Simulation summary

LuLa4S4Cl (R-3m), spin-unpolarized by r2SCAN -> V/N 24.1 Å³ per atom
PaLiF6 (Fm-3m) by r2SCAN -> V/N 17.4 Å³ per atom
MnPb4S5 (Pmmn) by r2SCAN -> V/N 26.4 Å³ per atom
CsPb2F5 (I-4m2) by PBE0 -> V/N 22.2 Å³ per atom
W4CuLiO12 (Immm) by r2SCAN -> V/N 11.5 Å³ per atom
Hg3OCl2 (Imma) by r²SCAN+rVV10 -> V/N 23.8 Å³ per atom
FeTc2Si (Fm-3m) by PBE -> V/N 13.0 Å³ per atom
Ir3Hf3B2As (P-6) by r2SCAN -> V/N 14.3 Å³ per atom
MoB2 (P63/mmc) by r2SCAN -> V/N 9.5 Å³ per atom; vs lab value: MoB2 (P6/mmm): volume 8.36 Å³/atom (diffraction)
CsAlI4 (cesium tetraiodoaluminate) (I-4) by r²SCAN+rVV10 -> V/N 43.4 Å³ per atom
Al6Co3Ce (Cmcm) by r2SCAN -> V/N 15.3 Å³ per atom
TlNd (Cmcm) by PBE -> V/N 31.7 Å³ per atom; vs lab value: TlNd (Pm-3m): volume 28.49 Å³/atom (diffraction)
Pd2LaGe2 (I4/mmm) by r2SCAN -> V/N 19.5 Å³ per atom
TaTi2GaO8 (Pmmm) by r2SCAN -> V/N 10.7 Å³ per atom
LiSrIr (Pnma) by r2SCAN -> V/N 20.5 Å³ per atom
Al(CO3)(OH)·H2O (Pc) by HSE06 -> V/N 8.8 Å³ per atom
ordered Sr0.25Ca0.75S (Pm-3m) by HSEsol -> V/N 23.6 Å³ per atom
RhOs2Hf3P3 (Amm2) by r2SCAN -> V/N 15.0 Å³ per atom
Ga2Ce3B12 (I4_1/amd) by r2SCAN -> V/N 12.1 Å³ per atom
LiIn2AlF6 (Fm-3m) by r2SCAN -> V/N 13.4 Å³ per atom
GaYBa2Po5 (Cmc2_1) by r2SCAN -> V/N 38.8 Å³ per atom
Mn3Cl8 (C2/m) by r²SCAN+U+rVV10 -> V/N 22.2 Å³ per atom
PSeS (Fdd2) by r2SCAN -> V/N 27.3 Å³ per atom
ordered W0.5Mo0.5F3 (R-3) by r²SCAN+U -> V/N 14.2 Å³ per atom
SrIBr (Pnma) by HSE06+D3 -> V/N 31.7 Å³ per atom
VPdTe (I-4m2) by r2SCAN -> V/N 21.2 Å³ per atom
hR24-tungsten triboride by r2SCAN -> V/N 9.1 Å³ per atom
Ti4CaO9 (P4/m) by r2SCAN -> V/N 10.9 Å³ per atom
CaZrNi2Bi2 (P-4m2) by r2SCAN -> V/N 21.4 Å³ per atom
Nb3ScO6 (P6_322) by r2SCAN -> V/N 11.9 Å³ per atom
Ir3Cr (Pm-3m), spin-unpolarized by PBE -> V/N 13.8 Å³ per atom
VZn2N3 (Cmc2_1) by r²SCAN+D4 -> V/N 11.3 Å³ per atom